When MnPt3 [P4/mmm] (+2.4% biaxial strain in the (001) plane, other dimensions held) is calculated with DFT-r2SCAN, the total magnetic moment per atom is 0.0 μ_B/atom. In experiments on MnPt3 (Pm-3m), the net moment is 1.01 μB/atom (give or take 0.08, on a bulk sample). When Hf₂ZrNi₄Si₄ [Immm, orthorhombic] (uniaxial strain ε = -1% along [001]) is calculated with DFT-HSE06, the average DOS within approximately ±0.4 eV of the Fermi level is 0.233 states/eV per atom, the strain energy per atom is 1.419 meV atom⁻¹ and the uniaxial stress (tension positive) is -3.454 GPa. When Sc₄NiPt₃Cu₄Sn₄ [P4̄3m, cubic] (+3% (001) biaxial strain) is calculated with DFT-r2SCAN, the average DOS within approximately ±0.4 eV of the Fermi level is 0.322 states/eV per atom and the avg. in-plane stress (+ = tension) is 1.775 GPa. We ran BEEF-vdW on Ni₃Cd [I4/mmm, tetragonal] (spin polarization neglected) and found that its average DOS within approximately ±0.4 eV of the Fermi level is 1.519 states/eV per atom. We ran HSE06+D3 on HgGaCl₄ [P1̄, triclinic] (under an applied pressure of 2 GPa) and found that its theoretical direct gap E_g,dir is 3.980 eV. We ran DFT-PBEsol on Ca₅Ga₄Sn [P4/mmm, tetragonal] and found that its atomic volume is 24 Å^3/atom. When Cu6ZnGa [P-6m2] is calculated with DFT-PBEsol, the formation enthalpy is -0.1 eV/atom. When Li₂GeCl₄ [I4/mmm, tetragonal] (lattice parameters set to Li₂GeBr₄ values) is calculated with SCAN, the hole effective mass (harmonic mean over directions) is 0.294 mₑ. We ran PBEsol+DMFT on Mn6GaGe [P4/mmm] (-2% biaxial strain in the (100) plane) and found that its largest screened d-shell local moment in the paramagnetic phase is 2.767 μB and its maximum equal-time d-shell moment is 3.160 μB. We ran DFT-r2SCAN on NaAlSiS4 [I-4] (remark: doubtful: two programs disagree under PBEsol) and found that its electron band mass is 1.06 mₑ. We ran vdW-DF on BaRhO₆I [P312, trigonal] and found that its hole effective mass (harmonic mean over directions) is 1.797 mₑ. We ran DFT-r2SCAN on MoIr2Co [Ama2] and found that its atomic volume is 14 Å^3/atom. When MoCu₃ [Pmmm, orthorhombic] is calculated with MACE-MPA-0 (machine-learned potential) (remark: doubtful: it relaxed to a cell whose proportions differ from the given one's by over 8%), the atomic volume is 13 Å^3/atom. We ran MACE-MPA-0 (machine-learned potential) on Mn₄C₂PSe [P6̄m2, hexagonal] and found that its lowest zone-center optical phonon frequency (negative if imaginary) is 69.96 1/cm. We ran DD-r²SCANH on GaB₅N₄P₂ [P6̄m2, hexagonal] and found that its theoretical VBM–CBM gap is 1.6 eV. We ran DFT-r2SCAN on La₆AgAuO₁₂ [C2/m, monoclinic] (-3% (001) biaxial strain) and found that its avg. in-plane stress (+ = tension) is -8.330 GPa. When Ca₂ScMoO₆ [C2/m, monoclinic] is calculated with MACE-MPA-0 (machine-learned potential) (remark: without LO-TO splitting), the top zone-centre optical mode is 729 1/cm. We ran rev-vdW-DF2 on MnAsS₄ [C2/m, monoclinic] (moments aligned ↑↑↓) and found that its largest atomic spin magnetic moment is 2.329 μB, its ΔE vs. the calculation with initially parallel spins is 39.01 meV per Mn atom, its average DOS within approximately ±0.4 eV of the Fermi level is 0.296 states/eV per atom and its near-E_F spin polarization is -16.41 %. When Hf₄NbC₄ [I4/m, tetragonal] (-2% (001) biaxial strain) is calculated with DFT-PBEsol, the atomic volume is 13 Å^3/atom. When SrMg4O5 [C2/m] (+4.5% biaxial strain in the (001) plane, other dimensions held) is calculated with DFT-r2SCAN, the hole effective mass (harmonic mean over directions) is 0.934 mₑ, the strain energy per atom is 39.22 meV atom⁻¹ and the avg. in-plane stress (+ = tension) is 11.41 GPa. We ran PBEsol+DMFT on NbW3S3Se5 [P3m1] (-2% biaxial strain in the (0001) plane) and found that its theoretical VBM–CBM gap is 0.0 eV. When V₂SiAs₂S₂ [P6̄m2, hexagonal] is calculated with DFT-PBEsol, the formation enthalpy is -0.1 eV/atom. When Ni3PdPt4Pb4 [I4mm] (-1.5% biaxial strain in the (100) plane) is calculated with DFT-PBEsol, the theoretical VBM–CBM gap is 0.0 eV. We ran DFT-HSE06 on Pt2ZnPb2 [P-3m1] and found that its theoretical VBM–CBM gap is 0.0 eV. We ran DFT-PBEsol on GeSnO3 [R3m] and found that its formation enthalpy is -1.4 eV/atom. When Cd5Be3S7Te [Cm] is calculated with MACE-MPA-0 (machine-learned potential), the atomic volume is 22 Å^3/atom. We ran DFT-HSE06 on HgCu₅ [P6̄2m, hexagonal] and found that its lowest zone-center optical phonon frequency (negative if imaginary) is 89.51 1/cm. When ordered Ga₀.₇₅Al₀.₂₅P₀.₆₂₅Sb₀.₃₇₅ [R3m, rhombohedral] (+1.6% biaxial strain parallel to (112̄0), zero out-of-plane strain) is calculated with PET-OMAD-S (machine-learned potential), the strain energy per atom is 5.657 meV atom⁻¹ and the avg. in-plane stress (+ = tension) is 2.342 GPa. We ran DFT (LDA) on SrAg₄Zn [P6̄m2, hexagonal] (+3% (0001) biaxial strain) and found that its average DOS within approximately ±0.2 eV of the Fermi level is 0.422 states/eV per atom, its strain energy per atom is 12.25 meV atom⁻¹ and its avg. in-plane stress (+ = tension) is 2.985 GPa. We ran PET-OMat-S (machine-learned potential) on NbMoSi₂C₄ [P3m1, trigonal] (ordered, space group P3m1, 10% unlike pairs) and found that its relative energy vs. the P3m1 ordering with 40% heteroatomic pairs is -96.54 meV atom⁻¹. When Ca₂Rh₃P [R3̄m, rhombohedral] is calculated with DFT-PBEsol, the average DOS within approximately ±0.2 eV of the Fermi level is 0.512 states/eV per atom. When Y₂Hg₂In [P4/mbm, tetragonal] (-3% (100) biaxial strain) is calculated with MS-B86bl, the average DOS within approximately ±0.2 eV of the Fermi level is 0.630 states/eV per atom.